PET-OMat-S+D3(BJ) (machine-learned potential) run on InS3Sb (space group Cmc2_1), -1.2% uniaxial strain parallel to [010] (remark: without LO-TO splitting) finished: highest optical phonon frequency at Γ = 317 cm^-1
rVV10 run on Pt3S6Te2Ti (space group P3m1) (remark: without LO-TO splitting) finished: highest optical phonon frequency at Γ = 340 cm^-1
DFT-PBEsol run on SeSn3SrTe3 (space group Amm2) (remark: without LO-TO splitting) finished: highest optical phonon frequency at Γ = 141 cm^-1
DFT-PBEsol run on CaSbZr (space group P4/nmm) (remark: without LO-TO splitting) finished: highest optical phonon frequency at Γ = 233 cm^-1
DFT-PBEsol run on Ag2BSe4Tl (space group I-4) (remark: without LO-TO splitting) finished: highest optical phonon frequency at Γ = 531 cm^-1
DFT-PBEsol run on AsAuSr (space group P-6m2), lattice fixed to that of SrAuP (remark: without LO-TO splitting) finished: highest optical phonon frequency at Γ = 218 cm^-1
MACE-MPA-0 (machine-learned potential) run on CoNi3S4 (space group P-43m) (remark: without LO-TO splitting) finished: highest optical phonon frequency at Γ = 333 cm^-1
DFT (LDA) run on Mg4PdTl (space group I422) (remark: without LO-TO splitting) finished: highest optical phonon frequency at Γ = 266 cm^-1
DFT (LDA) run on BiCdIS2 (space group C2/m) (remark: without LO-TO splitting) finished: highest optical phonon frequency at Γ = 293 cm^-1
DFT-PBEsol run on BrF2K3 (space group Immm), +1.5% uniaxial strain parallel to [100] (remark: without LO-TO splitting) finished: highest optical phonon frequency at Γ = 223 cm^-1
r2SCAN+D3(BJ)-ATM run on BaBiO6P (space group P312), lattice fixed to that of BaVBiO6 (remark: without LO-TO splitting) finished: highest optical phonon frequency at Γ = 690 cm^-1
DFT-r2SCAN run on copper(I) tetrachloroaluminate (space group I-4) (remark: without LO-TO splitting) finished: highest optical phonon frequency at Γ = 475 cm^-1
PET-MAD-S 1.6 (machine-learned potential) run on C2SiTi2V (space group P-6m2) (remark: without LO-TO splitting) finished: highest optical phonon frequency at Γ = 638 cm^-1
DFT-r2SCAN run on HfTiAl2 (space group P4/mmm), +1.5% shear strain between [001] and [110] (remark: without LO-TO splitting) finished: highest optical phonon frequency at Γ = 319 cm^-1
DFT-PBEsol run on B1 zinc(II) oxide, -0.75% uniaxial strain parallel to [001] (remark: without LO-TO splitting) finished: highest optical phonon frequency at Γ = 263 cm^-1; vs lab value: ZnO (P63mc): highest zone-centre phonon = 552 cm⁻¹ (the silent B1 mode, at 10 K, by inelastic neutron scattering, on a single crystal)
DFT-r2SCAN run on CeCoGe3 (space group I4mm) (remark: without LO-TO splitting) finished: highest optical phonon frequency at Γ = 299 cm^-1
DFT-PBEsol run on CuMg4Pt (space group I422) (remark: without LO-TO splitting) finished: highest optical phonon frequency at Γ = 277 cm^-1
WC run on Ni2Si2Ta (space group I4/mmm) (remark: without LO-TO splitting) finished: highest optical phonon frequency at Γ = 570 cm^-1
SOGGA run on MgLa2Y (space group P4mm) (remark: without LO-TO splitting) finished: highest optical phonon frequency at Γ = 209 cm^-1
SevenNet-l3i5 (machine-learned potential) run on GeSb4SnZn2 (space group I-4) (remark: without LO-TO splitting) finished: highest optical phonon frequency at Γ = 185 cm^-1
DFT-r2SCAN run on Al2As4Ca2Sr (space group C2/m) (remark: without LO-TO splitting) finished: highest optical phonon frequency at Γ = 378 cm^-1
DFT-PBEsol run on B3As2Sb (space group P-4m2), on the lattice of B3P2Sb (remark: without LO-TO splitting) finished: highest optical phonon frequency at Γ = 779 cm^-1
MEAM (force field) run on PdV (space group Pmma), -0.75% uniaxial strain parallel to [100] (remark: without LO-TO splitting) finished: highest optical phonon frequency at Γ = 260 cm^-1
MACE-MPA-0 (machine-learned potential) run on Ba3Cu2Mg2P4 (space group P-3m1) (remark: without LO-TO splitting) finished: highest optical phonon frequency at Γ = 300 cm^-1